1T-SnSe₂
functional: PBE+D3(BJ)
remark: without LO-TO splitting
maximum zone-center phonon frequency (no LO-TO splitting): 240 cm-1

CdInAlO4 in R3m, +2% uniaxial strain along [0001]
functional: GGA-PBE
calculated electronic band gap: 0.84 eV

Sr₃GeSe in P3m1
functional: HSE06@PBE
calculated electronic band gap: 0.97 eV

Sr₂HfSnO₆ in Fm3̄m, at p = 6 GPa
functional: GW (G0W0 from PBE)
calculated direct band gap: 5.750 eV

MnAl2Te4 in I-42m, +3.6% shear strain between [001] and [100]
functional: GGA-PBEsol
net spin moment: 0.00 Bohr magnetons per atom

Ga₂AlAs₂Sb in Imm2
functional: PET-MAD-S 1.6 (machine-learned potential)
cell volume per atom: 24.9 Å³ per atom

ScGaN₂ in R3̄m
functional: GGA-PBEsol
calculated direct band gap: 2.859 eV

InAl₄N₅ in R3̄m
functional: mBJ
remark: doubtful
CBM effective mass: 0.45 mₑ

ZnTe in F4̄3m
functional: PW91
cell volume per atom: 29.2 Å³ per atom
measured: volume 28.22 Å³/atom (diffraction)

WTi2VSi4 in Pmm2, -2.25% biaxial strain in the (001) plane, other dimensions held
functional: GGA-PBE
average nearest-neighbor distance: 2.524 Å
shortest Si–X distance (X in the first shell): 2.480 Å
distance from Si to its farthest first-shell neighbor: 3.053 Å

VReS₃Se in P3m1
functional: PBE+D3(BJ)
net spin moment: 0.18 Bohr magnetons per atom

PbCdSe₂ in P6̄m2
functional: vdW-DF2
electronic density of states near the Fermi level (within about 0.2 eV): 0.347 states/eV per atom

AgInSSe in R3m
functional: GGA-PBEsol
heat of formation: -0.35 eV/atom

MoSnS₄ in P4̄m2
functional: LDA
remark: without LO-TO splitting
maximum zone-center phonon frequency (no LO-TO splitting): 354 cm-1

AgHF₂ in R3̄m, at p = 12 GPa
functional: HSE06@PBE
calculated electronic band gap: 3.33 eV

TaSbS₅ in Pm
functional: GGA-PBE
heat of formation: -0.38 eV/atom